First-principles data

When a sheet of RuNiCl6 (under an in-plane biaxial strain of -1%) is calculated with MACE-MPA-0 (machine-learned potential), the energy difference ΔE with respect to the unstrained lattice is 1.203 meV per atom and the average in-plane stress (tensile positive) is -0.492 N/m.
When In2O3 (indium(III) oxide) [Pbcn] (+6.75% shear, axes [010] and [100]) is calculated with MACE-MPA-0 (machine-learned potential), the energy difference ΔE with respect to the unstrained lattice is 12.92 meV per atom and the shear stress is 4.771 GPa.
When ZrTi3N4 [C2/m] (-0.75% uniaxial strain along [001]) is calculated with WC, the volume per atom is 10.0 Å³ per atom.
We ran PBEsol+D3(BJ) on In2NSb [P3m1] and found that its calculated Eg is 0.00 eV.
When Pd2GeSi [P4/mmm] is calculated with SevenNet-l3i5 (machine-learned potential) (remark: doubtful: it relaxed to a cell whose proportions differ from the given one's by over 8%; without LO-TO splitting), the highest Γ-point phonon frequency is 172 cm⁻¹.
We ran rigid-ion Morse (force field) on MgZnO2 [Cm] (-1% biaxial strain in the (100) plane) and found that its volume per atom is 11.8 Å³ per atom.
We ran r²SCAN on TiSi (titanium monosilicide) [Cmmm] (+1.2% (100) biaxial strain) and found that its average DOS within approximately ±0.2 eV of the Fermi level is 0.524 states/eV per atom.
When W2MoCrC4 [Cm] is calculated with r²SCAN, the formation energy per atom is -0.09 eV per atom.
We ran GGA-PBEsol on Si4C3Ge [P63mc] and found that its volume per atom is 12.6 Å³ per atom.
When ZrTi3Si8 [Amm2] (+1.5% [100] uniaxial strain) is calculated with r²SCAN, the volume per atom is 15.0 Å³ per atom.
In experiments on unstrained Sb2Te3 (R-3m), the volume is 31.97 Å³/atom (302 K, diffraction). We ran PBE+D3(BJ) on Sb2Te3 (antimony(III) telluride) [R-3m] (+1.5% [11-20] uniaxial strain) and found that its volume per atom is 31.6 Å³ per atom.
We ran GGA-PBE on FeIr2Ni [P4/mmm] (remark: doubtful) and found that its spin polarisation near the Fermi level is 27.96 %.
We ran GGA-PBEsol on purple plague (AuAl2) [Fm-3m] and found that its average DOS within approximately ±0.2 eV of the Fermi level is 0.303 states/eV per atom, its average electron speed at the Fermi level is 10.98 10⁵ m/s, its Hill shear modulus is 41.52 GPa, its VRH Young's modulus is 111.2 GPa, its C11 is 154.1 GPa and its C12 is 95.64 GPa.
When a sheet of HfTe2 (hafnium ditelluride) (under an in-plane biaxial strain of +3%) is calculated with GGA-PBEsol (remark: doubtful: the gap is so narrow that the bands may be crossed or inverted), the calculated minimum vertical band gap is 0.687 eV.
Measurements on unstrained GaN (P63mc) find a band gap of 3.39 eV (300 K). We ran RPBE on rock-salt GaN [Fm-3m] (+1.6% uniaxial strain along [111], other dimensions held) and found that its calculated minimum vertical band gap is 2.189 eV.
We ran LAK on PbSiCl6 [C2] and found that its calculated minimum vertical band gap is 4.221 eV.
When TiPd2Hg [Fm-3m] is calculated with PET-OMAD-S (machine-learned potential), the lowest ω_opt(Γ) (< 0 if imaginary) is 114.1 cm⁻¹.
When RbBiO2 [R-3m] is calculated with r2SCAN+SOC, the mh* (harmonic average over directions) is 1.750 m₀.
When Ba2MnVO6 [Pmm2] (under biaxial strain of +3% in the (001) plane, other dimensions fixed) is calculated with GGA-PBEsol, the net spin moment is 0.39 μB per atom.
We ran PBE+U on Mn2Ge2O7 [C2/m] and found that its net spin moment is 0.73 μB per atom.
We ran LDA on HgZn3S2Se2 [P3m1] and found that its Debye temperature ΘD from the average sound velocity is 256.2 K.
When Hf2TiO6 [Immm] (at a pressure of 8 GPa) is calculated with GGA-PBE, the calculated minimum vertical band gap is 1.761 eV.
When unstrained ZrN (Fm-3m) is measured, the volume is 11.99 Å³/atom (diffraction). When ZrN (zirconium mononitride) [P63/mmc] (-3% (0001) biaxial strain) is calculated with WC, the volume per atom is 11.4 Å³ per atom.
We ran LDA on Ge8Si7C [Cm] (-2.4% [001] uniaxial strain) and found that its average DOS within approximately ±0.4 eV of the Fermi level is 0.084 states/eV per atom, its energy difference ΔE with respect to the unstrained lattice is 4.708 meV per atom and its σ_uniaxial (tensile > 0) is -3.172 GPa.
In experiments on Bi2SeTe2 (R-3m), the band gap is 0.3 eV (n-type). We ran HSE06@PBE on Bi2SeTe2 [R3m] and found that its calculated minimum vertical band gap is 0.754 eV.
We ran GGA-PBEsol on LaAg2 [Imma] and found that its average DOS within approximately ±0.2 eV of the Fermi level is 0.812 states/eV per atom.
We ran PBE+D3(BJ) on MoVS2Se2 [P-6m2] (+2.4% (0001) biaxial strain) and found that its lattice parameter a is 3.284 Å, its cell parameter along the c axis is 12.15 Å, its crystallographic density Dx is 5.401 g cm⁻³, its average nearest-neighbor distance ⟨dNN⟩ is 2.455 Å, its minimum distance from V to its nearest neighbors is 2.479 Å and its longest V–X distance (X = first-shell neighbor) is 2.479 Å.
We ran GGA-PBE on ZrZn2In [P4/mmm] and found that its average DOS within approximately ±0.2 eV of the Fermi level is 0.343 states/eV per atom, its average electron speed at the Fermi level is 6.097 10⁵ m/s, its Hill shear modulus is 56.17 GPa, its VRH Young's modulus is 139.6 GPa, its C11 is 157.6 GPa and its C12 is 61.46 GPa.
We ran rSCAN on tetragonal stannous oxide (-3% (001) biaxial strain) and found that its average DOS within approximately ±0.2 eV of the Fermi level is 0.061 states/eV per atom.
When unstrained InSb (zincblende, F-43m) is measured, the highest zone-centre phonon is 179.6 cm⁻¹ (300 K, polarized micro-Raman). We ran GGA-PBEsol on wurtzite indium(III) antimonide (-1.5% [1-100] uniaxial strain) (remark: doubtful: differences from other cells or methods may come from unequal k-meshes, smearings or other settings; without LO-TO splitting) and found that its highest Γ-point phonon frequency is 177 cm⁻¹.
When MnCoNi2 [Pmmm] (-2.4% [100] uniaxial strain) is calculated with WC, the net spin moment is 0.00 μB per atom.
In the lab, unstrained CsGaTe2 (C2/c) shows a volume of 38.40 Å³/atom (diffraction). We ran PET-MAD-S 1.6 (machine-learned potential) on CsGaTe2 [C2/c] (-1% (010) biaxial strain) and found that its volume per atom is 39.5 Å³ per atom.